Computed values

Task: estimate the PBE0 result for sursassite Mn2Al3Si3O14H3.
Answer: elastic constant C33 278 GPa, elastic constant C44 64.2 GPa and elastic constant C66 92.2 GPa

When ZrO2 (P42/nmc) is measured, a = 5.11 Å (tetragonal, face-centred fluorite-type cell).
Q: What does HSE06+D3 give for tetragonal ZrO2 in No. 137?
A: The lattice constant a is 3.564 Å and the lattice constant c is 5.133 Å.

Measurements on Os4EuSb12 (Im-3) find a = 9.319 Å (filled skutterudite).
Q: What does r2SCANh give for cubic Os4EuSb12 in No. 204?
A: The lattice constant a is 9.332 Å.

Task: estimate the r2SCAN, corrected for spin-orbit coupling result for monoclinic Pt3Ta in No. 11.
Answer: formation energy -0.8 eV per atom

Measurements on GaPd2 (Pnma) find a volume of 14.54 Å³/atom (diffraction).
Task: estimate the HSE result for orthorhombic GaPd2 in No. 62.
Answer: volume 15 Å³ per atom

As measured, AlTa4C3 (P63/mmc) has a bulk modulus of 261 GPa (powder, anvil cell compression).
Q: What does revPBE+D3 give for AlTa4C3 MAX phase?
A: The bulk modulus is 256 GPa.

Task: estimate the vdW-DF2 result for tetragonal Sn3NaK3Se8 in No. 125.
Answer: lattice constant a 8.432 Å and lattice constant c 14.187 Å

When RbClO3 (R3m) is measured, the formation enthalpy is -392.4 kJ/mol, or -0.8134 eV/atom (298 K).
Q: What does optB86b-vdW give for RbClO3 in R3m?
A: The formation energy is -0.9 eV per atom.

As measured, WO3 (P21/c) has a volume of 13.22 Å³/atom (diffraction).
Task: estimate the r²SCAN result for monoclinic WO3 in P21/c.
Answer: volume 13 Å³ per atom

As measured, H3PO4 (P21/c) has a volume of 9.12 Å³/atom (295 K, diffraction).
Task: estimate the GGA-PBE result for H3PO4 in P21/c.
Answer: volume 11 Å³ per atom

Q: What does r2SCAN+D3 give for perovskite KCuF3 in I4/mcm?
A: The formation energy is -2.4 eV per atom.

Task: estimate the rev-vdW-DF2 result for hexagonal WB4 in No. 194.
Answer: lattice constant a 2.950 Å and lattice constant c 10.992 Å